First-principles data

WC run on chalcopyrite AGSe, pressure: 4 GPa finished: calculated band gap = 0.4 eV; vs experiment: AgGaSe2 (I-42d) at ambient pressure: band gap 1.83 eV
PET-OMat-S (machine-learned potential) run on tetragonal ordered HgSe0.2Te0.8 in I-4m2, no. 119, +5.4% [001]/[110] shear strain finished: energy relative to the unstrained cell = 6.628 meV/atom, shear stress = 1.071 GPa
hybrid DFT (HSE06) run on cubic Sc2RuIr in Fm-3m, no. 225 finished: density of states within about 0.2 eV of the Fermi level = 0.398 states/eV per atom, mean Fermi velocity = 8.608 10⁵ m/s, shear modulus (Hill average) = 86.23 GPa, Young's modulus (Hill average) = 221.3 GPa, elastic constant C11 = 309.0 GPa, elastic constant C12 = 100.7 GPa
DFT (PBEsol) run on tetragonal Ti5Te4 in I4/m, no. 87, pressure: 1 GPa finished: density of states within about 0.2 eV of the Fermi level = 0.724 states/eV per atom